First-principles data

As measured, unstrained LiInTe2 (tetragonal, I-42d) has a band gap of 1.5 eV (direct). According to r2SCAN meta-GGA, trigonal LiInTe2 (lithium indium telluride) (P-3m1) (+0.75% uniaxial deformation along [11-20]) has a calculated minimum direct band gap of 1.192 eV. At the HSE06 hybrid DFT level, trigonal Na3In2GaO6 (P-31m) (ε = +2% along [0001], all other strain components zero) shows a calculated minimum direct band gap of 3.716 eV. According to r2SCANh, rhombohedral BaSrSe2O6 (R-3) (+1% uniaxial deformation along [1-100]) has a calculated minimum direct band gap of 5.786 eV. As measured, GaAl2N3 (alloy, P63mc) has a band gap of 4.87 eV (film, optical transmittance and reflectance). At the r2SCAN0 level, trigonal GaAl2N3 (P3m1) (ε = -3% along [0001], all other strain components zero) shows a calculated minimum direct band gap of 5.742 eV. At the r2SCANh level, CaWO4 (I41/a) (at 3 GPa) shows a calculated minimum direct band gap of 5.392 eV. According to HSE06 hybrid DFT, rhombohedral RbCs4AuP2 (R-3m) has a calculated minimum direct band gap of 1.763 eV. In the lab, unstrained Mg3N2 (Ia-3) shows a band gap of 2.8 eV. At the GGA-PBEsol level, Mg3N2 (R-3c) (-0.5% uniaxial strain along [0001]) shows a calculated minimum direct band gap of 1.239 eV. As measured, In0.5Ga0.5As (alloy, F-43m) has a band gap of 0.72 eV (polycrystal, 300 K, direct, n = 5e16 to 2.5e18 cm-3, photoconductivity). At the HISS level, monoclinic ordered In0.5Ga0.5As (Cm) ((001)-plane biaxial strain: +1.5%, cell clamped out of plane) shows a calculated minimum direct band gap of 0.910 eV, a strain energy of 5.605 meV/atom and an average of the two in-plane principal stresses (tension taken as positive) of 2.311 GPa. According to HISS, tetragonal CuAlO2 (copper aluminum oxide) (I-42d) (remark: doubtful) has a calculated minimum direct band gap of 2.683 eV. According to GW (G0W0 from HSE06), orthorhombic ordered Si0.5Sn0.5 (Pnnm) has a calculated minimum direct band gap of 0.815 eV. According to r2SCAN+rVV10, monoclinic GaNbO4 (gallium niobate) (C2/m) (+3% (010) biaxial strain) has a calculated minimum direct band gap of 4.351 eV. At the HSE06 hybrid DFT level, rhombohedral CsAg2RhF6 (R-3) (-0.8% uniaxial deformation along [11-20]) shows a calculated minimum direct band gap of 4.075 eV. At the rMS-RPBEl level, SrW2O6 (C2/m) shows a calculated minimum direct band gap of 1.517 eV. According to HSE06 hybrid DFT, orthorhombic Si2Se (Cmcm) (under an applied pressure of 2 GPa) (remark: doubtful) has a calculated minimum direct band gap of 0.372 eV. In experiments on SnSe2 (P-3m1) at ambient pressure, the smallest direct gap is 1.62 eV (optical measurement). At the TPSSh level, SnSe2 (R-3m) (at 3 GPa) shows a calculated minimum direct band gap of 0.806 eV. At the LAK level, tetragonal La2O2Te (lanthanum oxytelluride) (I4/mmm) shows a calculated minimum direct band gap of 2.680 eV. According to SG4, monoclinic CsLiSnBr4Cl2 (C2) has a calculated minimum direct band gap of 2.304 eV. In the lab, Sr2Nb2O7 (Cmc21) shows a band gap of 3.9 eV (layered perovskite). According to HSE06 hybrid DFT, Sr2Nb2O7 (Cmc21) has a calculated minimum direct band gap of 4.291 eV. According to r2SCAN0, monoclinic Pb2ZnSn3Se6 (C2/m) has a calculated minimum direct band gap of 1.511 eV. At the HSE06 hybrid DFT level, CaIn2SnO6 (R3) shows a calculated minimum direct band gap of 3.460 eV. According to BLYP, RuPSe (P21/c) (+2.25% biaxial strain in the (001) plane) has a calculated minimum direct band gap of 0.542 eV. According to HSE06 hybrid DFT, trigonal Y2Se3 (yttrium(III) selenide) (P-3m1) has a calculated minimum direct band gap of 2.318 eV. According to HSE06 hybrid DFT, orthorhombic GaAlB2Sb4 (Amm2) has a calculated minimum direct band gap of 0.558 eV. According to GGA-PBEsol, tetragonal Ba2ZrTiN4 (P4mm) ((001)-plane biaxial strain: +2.4%, cell clamped out of plane) has a calculated minimum direct band gap of 0.753 eV.